{"compound": "strontium yttrium copper oxide SrY3Cu4O8", "space_group": "#166", "method": "DFT (r2SCAN)", "magnetic moment [μB/atom]": 0.06}
{"compound": "Ni8Pt intermetallic", "space_group": "#139", "method": "DFT (r2SCAN)", "volume [Å³/atom]": 11.1}
{"compound": "Ba4CoO4S", "space_group": "#156", "method": "hybrid DFT (HSE06)", "theoretical band gap [eV]": 2.92}
{"compound": "magnesium manganese vanadium oxide Mg11Mn7V6O24", "space_group": "#115", "method": "r²SCAN+U", "formation energy [eV/atom]": -2.48}
{"compound": "WFeBi2 intermetallic", "space_group": "#164", "method": "r²SCAN+rVV10", "remark": "the magnetic order is undecided", "largest atomic moment [μB]": 2.97, "magnetisation [T]": 0.32, "size of the spin polarisation at Fermi level [%]": 28, "lead of parallel spins over the best other order [meV per magnetic atom]": 0.0}
{"compound": "lanthanum nickel tin sulfide La2NiSnS6", "space_group": "#2", "method": "r²SCAN+rVV10", "magnetic moment [μB/atom]": 0.00}
{"compound": "chromium hydride CrH3", "space_group": "#167", "method": "r²SCAN+rVV10", "volume [Å³/atom]": 7.7}
{"compound": "lanthanum cobalt hafnium nitride LaCoHf2N4", "space_group": "#51", "method": "DFT (r2SCAN)", "formation energy [eV/atom]": -1.42}
{"compound": "strontium yttrium iron nitride Sr3YFeN4", "space_group": "#4", "method": "DFT (r2SCAN)", "remark": "the magnetic order is undecided", "magnetic moment [μB/atom]": 0.00}
{"compound": "copper cobalt selenide CuCo2Se3", "space_group": "#12", "method": "r²SCAN+rVV10", "theoretical band gap [eV]": 0.00}
{"compound": "ScP", "space_group": "P63/mmc", "observed": "ScP (Fm-3m): band gap = 1.1 eV (p to d gap)", "method": "hybrid DFT (HSE06)", "theoretical band gap [eV]": 0.00}
{"compound": "magnesium molybdenum nitride Mg3MoN4", "space_group": "#31", "system": "(120) facet", "method": "DFT (r2SCAN)", "surface energy [J/m2]": 1.33}
{"compound": "MnMoTeO6", "space_group": "P21212", "method": "DFT (r2SCAN)", "volume [Å³/atom]": 13.6}
{"compound": "CrPoAt", "space_group": "P21/m", "method": "r²SCAN+rVV10", "bulk modulus [GPa]": 24}
{"compound": "zinc-blende AlP", "observed": "band gap = 2.45 eV (300 K, indirect absorption edge)", "method": "hybrid DFT (HSE06)", "theoretical band gap [eV]": 2.28}
{"compound": "Hf2TiN4", "space_group": "Pnma", "method": "DFT (r2SCAN)", "formation energy [eV/atom]": -1.78}
{"compound": "iron ruthenium aluminum boride FeRu4AlB4", "space_group": "#47", "method": "a learned potential, on a structure that the potential relaxed and DFT didn't", "volume by a learned potential, on a structure that it relaxed and DFT didn't [Å³ per atom]": 10.40, "formation energy by a learned potential, on a structure that it relaxed and DFT didn't [eV per atom]": -0.207, "energy above rivals by a learned potential, on a structure that it relaxed and DFT didn't [meV per atom]": 196}
{"compound": "Ba2SnMo2N4", "space_group": "Cmcm", "method": "DFT (r2SCAN)", "volume [Å³/atom]": 22.7}
{"compound": "PmUSn3 intermetallic", "space_group": "#71", "method": "DFT (r2SCAN)", "remark": "4f moments left out", "magnetic moment [μB/atom]": 0.00}
{"compound": "CaAgBi intermetallic", "space_group": "#216", "method": "r²SCAN+rVV10", "shear modulus [GPa]": 26, "Young's modulus [GPa]": 68}
{"compound": "Ni2V2O7", "space_group": "C2/c", "method": "r²SCAN+U", "largest altermagnetic splitting [eV]": 0.21, "mean altermagnetic splitting [eV]": 0.048, "lead of the best altermagnetic order over the best other [meV per magnetic atom]": 1.1}
{"compound": "Sr2Pb intermetallic", "space_group": "#62", "method": "DFT (r2SCAN)", "density [g/cm³]": 5.41, "energy above competing phases [meV/atom]": -77, "cohesive energy [eV/atom]": 2.85}
{"compound": "ruthenium osmium oxide RuOs2O6", "space_group": "#136", "system": "(110) facet", "method": "DFT (r2SCAN)", "work function [eV]": 5.37}
{"compound": "tin niobium oxide SnNb2O5", "space_group": "#1", "method": "r²SCAN+rVV10", "largest atomic moment [μB]": 0.06, "magnetisation [T]": 0.00, "size of the spin polarisation at Fermi level [%]": 65, "lead of parallel spins over the best other order [meV per magnetic atom]": 7}